Calculated properties

According to hybrid DFT (HSE06), the Mn$_{2}$Rh$_{6}$B (111) surface (#225) (13.4 Å thin film) has a calculated bandgap energy of 0.00 eV.
At the hybrid DFT (HSE06) level, the Ga$_{2}$STe$_{2}$ (100) surface (#44) (12.3 Å thin film) shows an electron affinity (EA) of 3.66 eV.
At the optB88-vdW level, SrMgZnGa$_{2}$ (#119) shows a D(E) averaged from about 0.2 eV below to about 0.2 eV above E$_{F}$ of 0.399 states/eV per atom.
At the DFT (PBEsol) level, the ZrPdAg (10-10) surface (#194) (12.3 Å thin film) shows a surface energy σ of 1.97 J/m².
According to DFT (PBEsol), Sc2NiAs (Amm2) has a K$_{0}$ of 112 GPa.
According to DFT (r2SCAN), the MgYNiCu (110) surface (#216) (11.4 Å thin film) has a surface energy σ of 1.15 J/m².
At the DD-r²SCANH level, the $\mathrm{Cu_{Ni}}$ defect in ilmenite NiTiO$_{3}$ (#148) (25% Cu-doped) (remark: not the ground state; doubtful: the run may have ended in a false, metastable or unconverged electronic or spin state) shows a calculated largest energy gap near the Fermi level of 2.011 eV and a calculated E$_{gap}$ (HOMO-LUMO) of 0.000 eV.
At the r²SCAN+rVV10 level, the $\mathrm{Cu_{Pd}}$ defect in Pd$_{4}$NiAlP (#123) (1 of 16 replaced) shows a substitutional energy of 0.81 eV.
At the DFT (PBEsol) level, the BaScAuSe$_{3}$ (010) surface (#11) (6.1 Å thin film) shows a calculated minimum direct band gap of 0.855 eV.
At the HISS level, the CoPd$_{3}$Ni$_{4}$ (100) surface (#139) (7.4 Å thin film) (remark: doubtful: the cells may be in different spin or electronic states, so their differences needn't come from the stated change) shows a net magnetization of 0.75 μB per atom.
According to DFT (PBEsol), Mn$_{6}$Fe$_{5}$Ge (#65) has a mass per unit volume of 8.639 g/cc, an average nearest-neighbor distance of 2.389 Å, a lattice parameter a of 3.939 Å, a unit-cell edge length b of 11.82 Å, a c of 5.627 Å and a mean Fe–neighbor distance (8 nearest neighbors) of 2.412 Å.
According to DFT (r2SCAN), the $\mathrm{Pt_{Ni}}$ defect in Mg$_{5}$Ni (#189) (1 of 6 replaced) has a substitutional energy of -2.22 eV.
At the rev-vdW-DF2 level, an isolated sheet of ZrPtSe$_{4}$ (#12) (2-layer-thick film) shows an electron affinity (EA) of 4.87 eV.
At the r²SCAN+D3(BJ) level, InGa2TeSe2 (Cm) shows a ΔE$_{f}$ of -0.56 eV per atom.
According to r²SCAN+D3(BJ), the $\mathrm{As_{Se}}$ defect (site 1 of 2) in Pt$_{3}$S$_{2}$Se$_{2}$Te$_{2}$ (#156) (1 of 8 replaced) has a substitutional energy of 0.20 eV.
At the DFT (LDA) level, the scheelite-type LiBiF$_{4}$ (101) surface (14.3 Å thin film) shows a calculated bandgap energy of 4.74 eV.
At the r²SCAN+D3(BJ)-ATM level, Rb$_{2}$TiF$_{5}$ (#71) shows a net magnetization of 0.12 μB per atom.
According to DFT (PBEsol), the $\mathrm{Hf_{Pd}}$ defect in Pd (1 of 27 replaced) has a D(E) averaged from about 0.4 eV below to about 0.4 eV above E$_{F}$ of 1.429 states/eV per atom.
According to GAM, Ir substituting for Co in SrCoRuGe2 (I-4m2) (1 in 5) has a substitutional energy of -1.14 eV.
At the hybrid DFT (HSE06) level, a neutral Cd vacancy in CdZnSe2 (Pmn21) (32-atom cell) (remark: doubtful: the moment doesn't fit the electron count, so bands are partly filled on this k-mesh) shows a calculated largest energy gap near the Fermi level of 1.482 eV, a calculated E$_{gap}$ (HOMO-LUMO) of 0.000 eV, a net magnetic moment of the simulation cell (spin only) of 1.503 μ_B and a largest on-site spin moment of 0.229 μ_B. Measurements on undoped CdZnSe2 (alloy, F-43m) find a band gap of 2.1 eV (experimental value quoted from Adachi's 2009 compilation).
At the DFT (PBEsol) level, the ScTi$_{2}$Zn$_{6}$ (10-10) surface (#191) (12.7 Å thin film) shows a calculated bandgap energy of 0.00 eV.
At the vdW-DF-cx level, Hf$_{3}$Fe$_{2}$In (#123) shows a D(E) averaged from about 0.2 eV below to about 0.2 eV above E$_{F}$ of 0.703 states/eV per atom.
At the DFT (r2SCAN) level, Ba$_{2}$CaB$_{2}$S$_{6}$ (#12) shows a hole effective mass (harmonic mean over directions) of 0.731 m₀.
At the mBEEF level, Pb$_{8}$Sn$_{4}$S$_{9}$BrSe$_{2}$ (#8) (two dopants in close proximity) (remark: doubtful: it includes the strain energy of another functional's geometry) shows an E$_{int}$ of the pair (< 0 for attraction) of 0.327 eV.
At the r²SCAN+D3(BJ) level, the $\mathrm{La_{Sr}}$ defect (site 3 of 3) in Sr$_{5}$Au$_{4}$Ge (#123) (1 of 20 replaced) shows a D(E) averaged from about 0.4 eV below to about 0.4 eV above E$_{F}$ of 0.554 states/eV per atom.
According to DFT (r2SCAN), the $\mathrm{I_{Te}}$ defect in Y$_{4}$As$_{3}$Te (#194) (1 of 6 replaced) has a substitutional energy of 1.05 eV.
At the DFT (PBEsol) level, Rb$_{2}$SbSnH (#11) shows a calculated bandgap energy of 0.33 eV.
At the DFT (r2SCAN) level, the Mg$_{4}$ScSe$_{5}$ (100) surface (#139) (7.7 Å thin film) shows a D(E) averaged from about 0.2 eV below to about 0.2 eV above E$_{F}$ of 0.415 states/eV per atom.
At the hybrid DFT (HSE06) level, the CuAlSSe (010) surface (#9) (7.6 Å thin film) shows a surface energy σ of 0.50 J/m².
According to DFT (r2SCAN), TiW (#146) has a lattice parameter a of 7.167 Å and a c of 8.776 Å.
At the r²SCAN-L level, the $\mathrm{Zr_{Ca}}$ defect in CaCu$_{2}$O$_{3}$ (#59) (1 of 8 replaced) (remark: doubtful: it includes the strain energy of another functional's geometry) shows a substitutional energy of -2.09 eV.
According to hybrid DFT (HSE06), the ZrTi$_{2}$Mn (110) surface (#123) (6.4 Å thin film) (remark: doubtful: it includes the strain energy of another functional's geometry) has a surface energy σ of 2.13 J/m².